Computed values

crystal, space group, system, theory, remark, result, observed
triclinic nickel(II) metavanadate (NiV2O6), "P-1, triclinic", -, vdW-DF-C09, -, highest spin moment of any atom 1.381 Bohr magnetons, -
monoclinic Ca4Mn9O17, "C2, monoclinic", -, DFT-r2SCAN, -, highest spin moment of any atom 4.310 Bohr magnetons, -
trigonal EuGeN2, "P3m1, trigonal", -, DFT-HSE06, -, highest spin moment of any atom 6.407 Bohr magnetons, -
Y3MnO6, Cmc21, -, DFT-r2SCAN, -, highest spin moment of any atom 3.650 Bohr magnetons, -
monoclinic Na7Cr5O12, "C2/m, monoclinic", -, DFT-r2SCAN, -, highest spin moment of any atom 2.920 Bohr magnetons, -
cubic ZrCoSb, "F-43m, cubic", on the lattice of ZrCoBi, WC, -, highest spin moment of any atom 0.000 Bohr magnetons, -
monoclinic SrPdCoBi2, "P21/m, monoclinic", -, DFT-PBE, -, highest spin moment of any atom 1.490 Bohr magnetons, -
FeCl2, C2/m, -1.5% biaxial strain in the (001) plane, rev-vdW-DF2, not the ground state, highest spin moment of any atom 3.430 Bohr magnetons; elastic strain energy 2.762 meV per atom; direction-averaged in-plane stress σip (positive for tension) -1.349 GPa, unstrained FeCl2 (R-3m): ordered moment 4.5 μB (for Fe)
CuNi2I6, -, sheet, DFT-r2SCAN, -, highest spin moment of any atom 1.383 Bohr magnetons, -
monoclinic Co3ZnCr2O8, "C2, monoclinic", -, DFT-r2SCAN, -, highest spin moment of any atom 2.630 Bohr magnetons, -
yavapaiite (KFeS2O8), -, -, DFT-r2SCAN, -, highest spin moment of any atom 4.200 Bohr magnetons, -
orthorhombic Gd3RuRh4, "Cmcm, orthorhombic", -, PBE+U, -, highest spin moment of any atom 6.910 Bohr magnetons, -
σ-dinickel diphosphate, "P21/c, monoclinic", +2% biaxial strain in the (001) plane, HSEsol, not the ground state, highest spin moment of any atom 1.760 Bohr magnetons, -
hexagonal BaCrSi3O9, "P-6c2, hexagonal", -, DFT-r2SCAN, -, highest spin moment of any atom 2.020 Bohr magnetons, -
hexagonal Ca3MnAl9Si5, "P-62m, hexagonal", -, DFT-PBE, -, highest spin moment of any atom 0.000 Bohr magnetons, -
trigonal H2NiO2, "P-3m1, trigonal", at 0.5 GPa, B3LYP, -, highest spin moment of any atom 1.686 Bohr magnetons, "H2NiO2 (beta, brucite type, P-3m1) at ambient pressure: ordered moment 2 μB (powder, for Ni, neutron diffraction)"
monoclinic MgCo3O4, "Pm, monoclinic", -, DFT-PBEsol, -, highest spin moment of any atom 2.525 Bohr magnetons, -
rhombohedral BiCr2SbO6, "R3, rhombohedral", -, PBE+U, -, highest spin moment of any atom 2.940 Bohr magnetons, -
hcp nickel, -, spins alternating (11-20) planes, revTPSS, -, highest spin moment of any atom 0.215 Bohr magnetons, "Ni (Fm-3m): ordered moment 0.6 μB (for Ni, reduced to saturation at 0 K)"
Gd2AgSiP, Cmc21, -, PBE+U, -, highest spin moment of any atom 6.910 Bohr magnetons, -
CdMnSSe, P3m1, spins alternating (0001) planes, DFT-HSE06, -, highest spin moment of any atom 4.325 Bohr magnetons, -
tetragonal TiNbO4, "P-421m, tetragonal", -, DFT-r2SCAN, -, highest spin moment of any atom 0.403 Bohr magnetons, -
orthorhombic MnGeO4, "Cmmm, orthorhombic", +3% shear strain between [001] and [010], DFT-PBE, -, highest spin moment of any atom 2.612 Bohr magnetons; elastic strain energy 4.200 meV per atom; τ_shear 4.641 GPa, -
tetragonal Sr2HfMnO6, "P4/mmm, tetragonal", -, DFT-PBEsol, not the ground state, highest spin moment of any atom 2.788 Bohr magnetons, -